Simulation summary

Within DFT (r2SCAN), Cu2 Na2 O6 Te1 [C2/m, #12] is found to have a computed band-gap energy of 1.63 eV.

GaAlAs2 [Cm] (+0.8% uniaxial strain along [100]) was studied in DFT (PBEsol), where its computed band-gap energy equals 1.04 eV.

Cd1 O6 Rb2 Se2 [R3̄m, #166] was studied in HSE06@PBE, where its computed band-gap energy equals 5.45 eV. Measurements on Cd1 O6 Rb2 Se2 (R-3m) find a band gap of 4.75 eV (powder, UV-vis diffuse reflectance).

Cd1 S2 Zn1 [Ima2, #46] (-4.5% equibiaxial strain in (100)) was studied in PBE+D3, where its computed band-gap energy equals 1.38 eV.

WC-type NbN (under 8 GPa pressure) was studied in DFT (PBEsol), where its computed band-gap energy equals 0.00 eV. Experiment gives NbN (Fm-3m) at ambient pressure a band gap of 0 eV (a metal, no gap).

Sc2Ge2Te5 [P-3m1] (at 2 GPa) was studied in PBEsol0, where its computed band-gap energy equals 1.46 eV.

Within HSE06@PBE, a 2D slab of Ge1 Sb2 Se2 Te2 (in-plane εxx = εyy = -1.5%) is found to have a computed band-gap energy of 0.83 eV.

Within HSEsol, O9 Pb3 Ti2 Zr1 [Cmm2, #35] (+4.5% shear, axes [010] and [100]) is found to have a computed band-gap energy of 3.49 eV.

Within GW (G₀W₀@LDA), Au3 Cs1 Se2 [P3̄m1, #164] is found to have a computed band-gap energy of 3.08 eV.

Al1 Ga1 In2 S6 [Cm, #8] (+3% (010) biaxial strain, out-of-plane dimension fixed) was studied in HSE06@PBE, where its computed band-gap energy equals 1.91 eV.

Al1 Tl3 [P6̄m2, #187] (under 1 GPa pressure) was studied in DFT-LDA, where its computed band-gap energy equals 0.00 eV.

Within r²SCAN+rVV10, Mg1 S3 Ti1 [Cm, #8] is found to have a computed band-gap energy of 0.25 eV.

Within revPBE, PbZnSeTe [R3m] (on the lattice of PbSnSeTe) is found to have a computed band-gap energy of 0.53 eV.

Within hybrid DFT (HSE06), Cd1 Hg1 Se2 [P3m1, #156] (+1% (0001) biaxial strain, out-of-plane dimension fixed) is found to have a computed band-gap energy of 0.55 eV.

Within DFT (PBE), Ba1 Nb2 O11 Ta2 [R3̄m, #166] is found to have a computed band-gap energy of 2.55 eV.

Mo1 O6 W1 [P4cc, #103] (under 2.5 GPa pressure) was studied in DFT (PBE), where its computed band-gap energy equals 0.87 eV.

Within DFT (PBE), hcp Re [P6₃/mmc, #194] (under 5 GPa pressure) is found to have a computed band-gap energy of 0.00 eV. Experimentally, Re (P63/mmc) at ambient pressure has a band gap of 0 eV (a metal, no gap).

Cu1 Sn2 [Cmmm, #65] (at the lattice parameters of CuIn₂) was studied in DFT (PBEsol), where its computed band-gap energy equals 0.00 eV.

Within HSE06@PBE, GeSi11 [Cm] is found to have a computed band-gap energy of 0.93 eV.

Gd1 Ir2 K1 Se6 [P4/mmm, #123] (at the lattice parameters of KGdIr₂S₆) was studied in DFT (PBE), where its computed band-gap energy equals 0.00 eV.

O2 Sn1 [P6₄22, #181] was studied in HSE06@PBE, where its computed band-gap energy equals 3.72 eV. In experiments on O2 Sn1 (P42/mnm), the band gap is 3.5 eV (approximate).

Within HSE06@PBE, Bi3 La1 O8 [Cm, #8] (+3% equibiaxial strain in (100)) is found to have a computed band-gap energy of 1.78 eV.

Within HSEsol, SnSi2O6 [C222] is found to have a computed band-gap energy of 5.15 eV.

Al4 S1 Se3 [P3m1, #156] (+1.6% equibiaxial strain in (0001)) was studied in r²SCAN+D3(BJ), where its computed band-gap energy equals 1.40 eV.